Computed values

[r²SCAN] Ag1 As1 Cs2 Mg1 (Cmcm): magnetic moment = 0.00 μB/atom
[r²SCAN] Al2 Ca1 Li2 Mg1 N4 (Pc): magnetic moment = 0.00 μB/atom
[r²SCAN] Al8 Ca3 Mg1 (P-4m2): magnetic moment = 0.00 μB/atom
[r2SCAN+rVV10] Cd31 Nb1 Se8 Te24 (Cmm2) (remark: the magnetic order is undecided): magnetic moment = 0.05 μB/atom
[r²SCAN] Ni3 Os3 Rh2 Ta4 (Pm): magnetic moment = 0.00 μB/atom
[r2SCAN+rVV10] Ag3 La1 Se3 (R-3): magnetic moment = 0.00 μB/atom
[r2SCAN+rVV10] rock-salt SnAs: magnetic moment = 0.00 μB/atom
[r²SCAN] B12 V5 (R-3m): magnetic moment = 0.00 μB/atom
[r2SCAN+rVV10] SnSe2 (I-42d): magnetic moment = 0.00 μB/atom
[r²SCAN] Ga1 Mo2 Si5 W1 (C2): magnetic moment = 0.00 μB/atom
[r²SCAN] K1 Nb8 O14 (P6_3/mmc): magnetic moment = 0.00 μB/atom
[r2SCAN+rVV10] CaHg2In (Fm-3m): magnetic moment = 0.00 μB/atom
[r2SCAN+rVV10] Ag1 Hf2 S6 Sc1 (P-31m): magnetic moment = 0.00 μB/atom
[HSE06+D3] I1 S1 Y1 (R3m): magnetic moment = 0.00 μB/atom
[r²SCAN] Ge1 Si5 Ta3 (C2): magnetic moment = 0.00 μB/atom
[r²SCAN] Cu1 Ho1 O4 Zn2 (P-3m1) (remark: 4f moments left out): magnetic moment = 0.00 μB/atom
[r2SCAN+rVV10] beta-BaZn2As2 (I4/mmm): magnetic moment = 0.00 μB/atom
[r²SCAN] V9W5Se24 (Pmm2) (remark: the magnetic order is undecided): magnetic moment = 0.12 μB/atom
[r²SCAN] KCr15S24 (P2/m) (remark: the magnetic order is undecided): magnetic moment = 0.78 μB/atom
[r²SCAN] Fe6BAs2 (P-62m) (remark: the magnetic order is undecided): magnetic moment = 1.58 μB/atom
[r2SCAN+rVV10] Ga1 Ir2 Sb1 Ta2 (I-42d): magnetic moment = 0.00 μB/atom
[HSE06] Ga1 K1 O2 (I-42d): magnetic moment = 0.00 μB/atom
[PBEsol] La3 Sb2 Se3 (P4/nmm): magnetic moment = 0.00 μB/atom
[r2SCAN+rVV10] CsSc12Si2Te12 (P21/m) (remark: the magnetic order is undecided): magnetic moment = 0.00 μB/atom
[r²SCAN] Al1 C1 Mn3 (Pm-3m): magnetic moment = 0.00 μB/atom [measured: saturation moment per atom 0.726 μB (powder, 77 K, Faraday balance)]
[HSE06] Cd1 O7 Sn3 (P-1): magnetic moment = 0.00 μB/atom
[r²SCAN] Ag4 Nb3 O12 Ti1 (R3c) (remark: the magnetic order is undecided): magnetic moment = 0.05 μB/atom
[r²SCAN] Al8 Re5 (I4/mmm) (remark: the magnetic order is undecided): magnetic moment = 0.07 μB/atom
[HSE06] C3 Sc4 (I-43d): magnetic moment = 0.00 μB/atom
[r2SCAN+rVV10] Li29MgZnO(CN2)15(NH2) (P1): magnetic moment = 0.00 μB/atom
[HSE06] Cu2 Mo1 O4 (P4/nbm): magnetic moment = 0.00 μB/atom
[r²SCAN] BiBO3 (R-3): magnetic moment = 0.00 μB/atom